First-principles data

r²SCAN+U gives Cr₄O₇ (space group No. 2) a mean atomic volume of 9.7 Å³/atom. r²SCAN+rVV10 gives PtSnS₂ (space group No. 14) a mean atomic volume of 20.7 Å³/atom. r²SCAN gives Nb₅Co₃ (space group No. 65) a mean atomic volume of 15.4 Å³/atom. r²SCAN+rVV10 gives Sb₄As₂Te₃ (space group No. 156) a mean atomic volume of 29.3 Å³/atom. r²SCAN gives cubic trilithium antimonide a mean atomic volume of 17.5 Å³/atom. When it is measured, the volume is 17.75 Å³/atom (diffraction). r²SCAN+rVV10 gives GeBN₂Cl (space group No. 29) a mean atomic volume of 14.8 Å³/atom. r²SCAN predicts that W3N5 (space group Pbca) has a mean atomic volume of 11.2 Å³/atom. r²SCAN predicts that Ti₂FeCoSi (space group No. 8) has a mean atomic volume of 13.0 Å³/atom. r²SCAN+rVV10 gives Sb3Te7 (space group C2) a mean atomic volume of 32.7 Å³/atom. r²SCAN+rVV10 predicts that Ti₃AlP₄ (space group No. 6) has a mean atomic volume of 16.5 Å³/atom. r²SCAN gives VNi₂Bi (space group No. 194) a mean atomic volume of 15.3 Å³/atom. r²SCAN+U+rVV10 gives Ga₂TiO₄Se (space group No. 23) a mean atomic volume of 13.3 Å³/atom. r²SCAN+rVV10 predicts that GdNbSiN4 (space group Pna21) has a mean atomic volume of 13.1 Å³/atom. r²SCAN predicts that SrCu2RhN3 (space group Pmm2) has a mean atomic volume of 15.0 Å³/atom. r²SCAN gives Al2SiO5 (space group C2) a mean atomic volume of 12.2 Å³/atom. In the lab, Al2SiO5 (P-1) shows a volume of 9.17 Å³/atom (diffraction). r²SCAN predicts that Zn3Ge3N4 (space group P2) has a mean atomic volume of 13.1 Å³/atom. r²SCAN gives SrCaS₂ (space group No. 59) a mean atomic volume of 25.4 Å³/atom. r²SCAN gives Sc₂Zr (space group No. 194) a mean atomic volume of 24.4 Å³/atom. r²SCAN predicts that Ba₃ScInN₄ (space group No. 15) has a mean atomic volume of 24.0 Å³/atom. r²SCAN+U predicts that MnInMoO₄ (space group No. 74) has a mean atomic volume of 12.9 Å³/atom. r²SCAN predicts that Ca3SbP (space group R3c) has a mean atomic volume of 31.5 Å³/atom. r²SCAN predicts that LaTa2NbN6 (space group C2/m) has a mean atomic volume of 13.5 Å³/atom. r²SCAN predicts that Lu₂RuO₅ (space group No. 14) has a mean atomic volume of 12.0 Å³/atom. r²SCAN+U predicts that CuRuO₃ (space group No. 204) has a mean atomic volume of 10.1 Å³/atom. r²SCAN predicts that Ba₂SnMo₂N₄ (space group No. 4) has a mean atomic volume of 20.9 Å³/atom. r²SCAN gives Sr₄CuO₅ (space group No. 10) a mean atomic volume of 15.7 Å³/atom. r²SCAN+U gives AgCrVO₄ (space group No. 28) a mean atomic volume of 11.1 Å³/atom. r²SCAN+rVV10 predicts that Sc₂CS (space group No. 166) has a mean atomic volume of 15.1 Å³/atom. r²SCAN+rVV10 gives Hf₃Te₅ (space group No. 147) a mean atomic volume of 28.8 Å³/atom. r²SCAN+rVV10 gives YAu₄P₂F (space group No. 65) a mean atomic volume of 22.8 Å³/atom. r²SCAN gives La3V4Fe3 (space group P-3m1) a mean atomic volume of 21.6 Å³/atom. r²SCAN predicts that VRh₂Ir (space group No. 63) has a mean atomic volume of 13.5 Å³/atom.